DFT results

crystal & space group & case & method & remark & result & observed \\
\hline
trigonal ZrVCSi & P$\bar{3}$m1 & - & HISS & - & density of states within about 0.2 eV of the Fermi level 0.272 states/eV per atom & - \\
orthorhombic FrNa$_3$I$_4$ & Cmmm & - & DFT (PBEsol) & without LO-TO splitting & highest zone-center phonon frequency 149 cm-1 & - \\
monoclinic Ba$_4$AgAs & P2/m & - & optB88-vdW+U & - & density of states within about 0.2 eV of the Fermi level 1.030 states/eV per atom & - \\
rhombohedral Ta$_2$TiNb$_3$ & R$\bar{3}$m & - & r2SCAN meta-GGA & without LO-TO splitting & highest zone-center phonon frequency 361 cm-1 & - \\
TaZnGaMg & I-4m2 & on the lattice of TaZnGaAl & r2SCAN meta-GGA & without LO-TO splitting & highest zone-center phonon frequency 401 cm-1 & - \\
tetragonal ordered Nb$_{2.5}$Ta$_{0.5}$Ir & P$\bar{4}$m2 & - & r2SCAN meta-GGA & - & density of states within about 0.2 eV of the Fermi level 0.533 states/eV per atom & - \\
orthorhombic ordered ScSBr$_{0.5}$I$_{0.5}$ & Pmm2 & - & DFT-LDA & doubtful & mean electron effective mass 1.58 m_e & - \\
monoclinic MgCdHgCuO$_4$ & Cm & - & r2SCAN meta-GGA & - & mean distance from the Cu site to its 4 nearest neighbours 1.942 Å & - \\
monoclinic LaIn$_2$BiTe$_2$S$_2$ & P2/m & - & r2SCAN meta-GGA & doubtful: the gap is so narrow that the bands may be inverted & hole mass (harmonic mean over directions) 0.075 m_e & - \\
hexagonal Ba$_3$As$_2$P & P$\bar{6}$2m & - & DFT (PBEsol) & - & elastic constant C13 28.04 GPa; elastic constant C33 58.87 GPa; elastic constant C44 23.81 GPa; Poisson's ratio (Hill average) 0.300; longitudinal speed of sound in a polycrystal 3.582 km/s; transverse speed of sound in a polycrystal 1.914 km/s & - \\
Heusler TiCo2Al & Fm-3m & +1.2% biaxial strain in the (001) plane & TASK & doubtful & net magnetic moment 0.3 μB/atom & unstrained TiCo2Al (L2_1 Heusler, Fm-3m): saturation moment per atom 0.185 μB \\
Zn4Se3Te & Cm & - & TASK & - & computed band gap 2.3 eV & - \\
In4Ga3AlAs8 & P-4m2 & - & DFT (PBEsol) & - & volume 25 Å³/atom & - \\
tetragonal ordered Sc$_2$Zr$_{0.5}$Ti$_{0.5}$In$_3$ & I4/mmm & - & PET-OMat-S (machine-learned potential) & - & bulk modulus 71 GPa & - \\
K2AgIrCl6 & P-3m1 & - & DFT (PBEsol) & - & volume 27 Å³/atom & - \\
tetragonal PbTa$_2$O$_6$ & P4/mmm & - & r2SCAN+rVV10 & - & volume 14 Å³/atom & - \\
hexagonal MoRu$_3$Co$_2$ & P$\bar{6}$m2 & - & AM05 & - & formation energy 0.2 eV/atom & - \\
monoclinic Ga$_2$InB$_2$P$_5$ & Cm & - & DFT (PBEsol) & - & formation energy -0.2 eV/atom & - \\
monoclinic Ag$_2$In$_4$Ni$_2$Bi$_3$Sb & C2 & - & BEEF-vdW & - & formation energy 0.1 eV/atom & - \\
trigonal ordered Cd$_{0.75}$Hg$_{0.25}$S$_{0.5}$Te$_{0.5}$ & P3m1 & +2% [0001] uniaxial strain & AM05 & - & energy relative to the unstrained cell 2.169 meV/atom; uniaxial stress, positive in tension 1.203 GPa & - \\
trigonal SiP & P$\bar{3}$m1 & under biaxial strain of +1% in the (0001) plane & r2SCAN+D3(BJ) & - & volume 21 Å³/atom & unstrained SiP (Cmc21): volume 20.64 Å³/atom (293 K, diffraction) \\
trigonal Mg$_3$Mn$_3$Se$_4$Te$_2$ & P3m1 & under biaxial strain of +1% in the (0001) plane & r2SCAN meta-GGA & not the ground state & net magnetic moment 1.2 μB/atom & - \\
tetragonal B$_2$NP & P$\bar{4}$m2 & - & DFT (PBEsol) & - & elastic constant C33 504.8 GPa; elastic constant C44 248.0 GPa; Poisson's ratio (Hill average) 0.146; Vickers hardness (empirical estimate) 32.39 GPa; longitudinal speed of sound in a polycrystal 12.69 km/s; transverse speed of sound in a polycrystal 8.172 km/s & - \\
Sc2Ge & P4/nmm & - & r2SCAN meta-GGA & - & resistivity from phonons at 300 K (in the basal plane) 55.88 μΩ cm; resistivity from phonons at 300 K (along c) 81.88 μΩ cm; electron-phonon coupling constant λ 0.220; electrons' mean free path at 300 K 4.627 nm & - \\